Calculated properties

| Formula | Symmetry | System | Theory | V/N [Å3/atom] | expt. |
|---|---|---|---|---|---|
| wurtzite CdSe | - | - | DFT (PBE) | 30 | volume = 28.05 Å³/atom (diffraction) |
| B₃N₂As | I-4m2, tetragonal | ε_biax = +0.8% in the (001) plane | GFN1-xTB (tight binding) | 8 | - |
| rock-salt PbSe | - | under 8 GPa | DFT (PBE) | 26 | PbSe (Fm-3m) at ambient pressure: volume = 28.71 Å³/atom (diffraction) |
| HfZrN₂ | P-6m2, hexagonal | - | r2SCAN meta-GGA | 12 | - |
| body-centered cubic Li | - | - | r2SCAN meta-GGA | 21 | volume = 21.63 Å³/atom (293 K, diffraction) |
| gamma-CuBr | F-43m | - | PET-OMAD-S (machine-learned potential) | 22 | volume = 23.03 Å³/atom (diffraction) |
| LiPd₂Sn | Fm-3m, cubic | - | r2SCAN+rVV10 | 15 | volume = 15.36 Å³/atom (diffraction) |
| zinc-blende BAs | - | under 6 GPa | PBE+D3(BJ) | 13 | BAs (F-43m) at ambient pressure: volume = 13.63 Å³/atom (diffraction) |
| TiMoC | R3m, rhombohedral | - | DFT (PBEsol) | 12 | - |
| zinc-blende GaAs | F-43m | - | DFT (PBE) | 24 | volume = 22.59 Å³/atom (diffraction) |
| α-Ta₂C | P-3m1, trigonal | - | DFT (PBEsol) | 14 | volume = 13.77 Å³/atom (293 K, diffraction) |
| D022 NbAl3 | I4/mmm | at 10 GPa | r2SCAN meta-GGA | 15 | - |
| A15 Nb₃Ga | Pm-3n, cubic | - | DFT (PBEsol) | 17 | volume = 17.21 Å³/atom (diffraction) |
| zinc-blende AlP | - | - | DFT (PBE) | 21 | - |
| tetragonal CsO₂ | I4/mmm, tetragonal | ε_biax = +3% in the (110) plane | CHGNet 0.3.0 (machine-learned potential) | 27 | unstrained CsO2 (I4/mmm): volume = 24.55 Å³/atom (diffraction) |
| ScAlRh₂ | P4/mmm, tetragonal | - | r2SCAN+rVV10 | 15 | - |
| Os | P63/mmc | - | DFT (PBE) | 14 | volume = 13.99 Å³/atom (diffraction) |
| IrCuAl | F-43m | - | rev-vdW-DF2 | 15 | - |
| CoAsS | P2₁3, cubic | - | DFT-LDA | 14 | CoAsS (Pca21): volume = 14.49 Å³/atom (diffraction) |
| CsK₂Bi | Fm-3m, cubic | - | AM05 | 42 | - |
| rock-salt LaTe | Fm-3m | - | r2SCAN meta-GGA | 34 | volume = 32.91 Å³/atom (diffraction) |
| wurtzite BeO | - | under 3 GPa | DFT (PBEsol) | 7 | BeO (P63mc) at ambient pressure: volume = 6.90 Å³/atom (diffraction) |
| chalcopyrite AgAlS₂ | - | - | DFT (PBE) | 22 | volume = 20.80 Å³/atom (diffraction) |
| L21 TiRu₂Al | - | - | DFT (PBE) | 14 | - |
| Al3Sb2As | I-4m2 | - | DFT (PBEsol) | 27 | - |
| chalcopyrite AgGaTe₂ | - | - | PET-OMAD-S (machine-learned potential) | 30 | volume = 29.51 Å³/atom (diffraction) |
| ScAlN2 | P-4m2 | -0.8% biaxial strain in the (001) plane | PET-MAD-S 1.6+D3(BJ) (machine-learned potential) | 12 | - |
| HfNiSn half-Heusler | - | ε_biax = +2.4% in the (001) plane | revPBE | 20 | unstrained HfNiSn (F-43m): volume = 18.76 Å³/atom (diffraction) |
| zinc-blende ZnSe | F-43m, cubic | ε_biax = +2% in the (111) plane | DFT (PBE) | 24 | unstrained ZnSe (F-43m): volume = 22.55 Å³/atom (diffraction) |
| ZrTaC2 | P4/mmm | 1 + 1 superlattice | rev-vdW-DF2 | 12 | - |
| chalcopyrite-type LiPN₂ | - | - | DFT (PBE) | 10 | volume = 9.31 Å³/atom (diffraction) |
| AuPd₂Sn | P-6m2, hexagonal | - | r2SCAN meta-GGA | 18 | - |